DFT results

With WC, we obtain for Y2AlSnSi2 (space group C2/m) a computed band gap of 0.0 eV.

With r²SCAN+D3(BJ), we obtain for K4ZnAs2 (space group R-3m) a computed band gap of 1.1 eV.

With DFT-HSE06, we obtain for a sheet of InBiSb4Se6Te3 a computed band gap of 1.1 eV.

In experiments on ZnS (P63mc), the band gap is 3.91 eV (2H, 2 K, gap at Gamma). Calculations on wurtzite zinc(II) sulfide with PBE+D3 yield a computed band gap of 2.1 eV.

As measured, LiZnP (F-43m) has a band gap of 2.04 eV (optical measurement at room temperature). Calculations on Nowotny–Juza lithium zinc phosphide with HSEsol yield a computed band gap of 1.7 eV.

In experiments on bulk NiAl3 (Pnma), the band gap is 0 eV (metallic, no gap). With WC, we obtain for nickel trialuminide (010) (space group No. 12) (5.6 Å thin film) a computed band gap of 0.0 eV.

Calculations on TaIrSi (010) (space group No. 62) (5.7 Å thin film) with DFT-r2SCAN yield a computed band gap of 0.0 eV.

With vdW-DF-cx, we obtain for ordered AlTe0.5Se0.5 (space group No. 160) a computed band gap of 0.9 eV.

With DFT-PBE, we obtain for IrNiCu (space group No. 156) a computed band gap of 0.0 eV.

With PBE0, we obtain for PbCl2-type thorium disulphide (001) (8.6 Å thin film) a computed band gap of 4.6 eV.

Calculations on FePdSi4 (11-20) (space group No. 166) (7.5 Å thin film) with DFT (LDA) yield a computed band gap of 0.0 eV.

As measured, ZrSSe (P-3m1) has a band gap of 1.46 eV (single crystal, n-type, approximate). With HSE06@PBE, we obtain for a nanosheet of ZrSSe (space group No. 12) (2-layer) a computed band gap of 1.6 eV.

With DFT-HSE06, we obtain for Pb4SnSeTe4 (100) (space group No. 44) (9.1 Å thin film) a computed band gap of 1.2 eV.

With DFT-r2SCAN, we obtain for ordered PbAl1.5Ga0.5O4 (space group No. 1) a computed band gap of 4.3 eV.

With revPBE+D3(BJ), we obtain for the (010) surface of Li2GaAlO4 (space group C2/m) (7.1 Å film) a computed band gap of 2.5 eV.

When Si0.5Ge0.5 (alloy, amorphous) is measured, the optical gap is 1.43 eV (film, hydrogenated a-Si,Ge:H, about 50 at.% Ge, magnetron sputtered, Tauc plot). Calculations on ordered Si0.5Ge0.5 (10-10) (space group No. 186) (H-passivated thin film, t = 6.8 Å) with DFT-PBE yield a computed band gap of 1.0 eV.

In experiments on bulk Sb2S3 (Pnma), the band gap is 1.62 eV. Calculations on a nanosheet of antimony(III) sulfide (space group No. 12) (2-layer) with HSE06@PBE yield a computed band gap of 1.7 eV.

Calculations on ordered GaAl0.5In0.5O3 (space group No. 146) with DFT-PBEsol yield a computed band gap of 2.6 eV.

Calculations on SnTiO4 (space group P312) with DFT-PBEsol yield a computed band gap of 3.3 eV.

With DFT-PBEsol, we obtain for LaPt2GeSi (100) (space group No. 129) (8.7 Å thin film) a computed band gap of 0.0 eV.

Calculations on the (010) surface of RbBSe3 (space group P21/c) (12.3 Å film) with MS2 yield a computed band gap of 2.2 eV.

In experiments on BaZrO3 (Pm-3m), the band gap is 5.3 eV (cubic perovskite). With r²SCANh, we obtain for cubic perovskite barium zirconium oxide a computed band gap of 4.6 eV.

Calculations on PtSSe (space group No. 11) with DFT-r2SCAN yield a computed band gap of 0.3 eV.

Measurements on Nb3Ir (Pm-3n) find a band gap of 0 eV (A15, a metal, no gap). Calculations on Nb3Ir (space group Pm-3n) with DFT-PBEsol yield a computed band gap of 0.0 eV.

Calculations on Ba2Ag2PBi (11-20) (space group No. 187) (9.4 Å thin film) with PBE+D3 yield a computed band gap of 0.6 eV.

With RPBE, we obtain for Li2F (11-20) (space group No. 164) (5.8 Å thin film) a computed band gap of 0.0 eV.

Calculations on ordered Hf0.5Zr0.5GeO4 (space group No. 119) with RPBE yield a computed band gap of 3.8 eV.

Calculations on 2H-tantalum disulphide with DFT (LDA) yield a computed band gap of 0.0 eV.

When bulk RbCl (NaCl type, Fm-3m) is measured, the band gap is 8.2 eV. With HSE06@PBE, we obtain for rocksalt rubidium chloride (001) (13.4 Å thin film) a computed band gap of 6.0 eV.

With DFT-PBEsol, we obtain for SnGeSi10 (space group No. 6) (remark: doubtful: the gap is so narrow that the bands may be crossed or inverted) a computed band gap of 0.1 eV.

Calculations on a (11-20)-oriented slab of ordered Ga0.5Al0.5N (thickness ~8 Å, In replacing the outermost Ga atoms) with DFT-PBE yield a computed band gap of 1.4 eV.

Measurements on MgO (Fm-3m) find a band gap of 7.8 eV (direct). Calculations on magnesium monoxide (space group No. 225) with PBE0@PBE yield a computed band gap of 6.9 eV.